Computed values

LDA predicts that cubic GeSnO3 (space group Pm-3m) has a compression modulus of 184 GPa.
LDA gives tetragonal niobium monoarsenide (space group I41md) a compression modulus of 185 GPa. Measurements on NbAs (I41md) find a bulk modulus of 179.6 GPa (tetragonal, powder, 300 K, high-pressure XRD).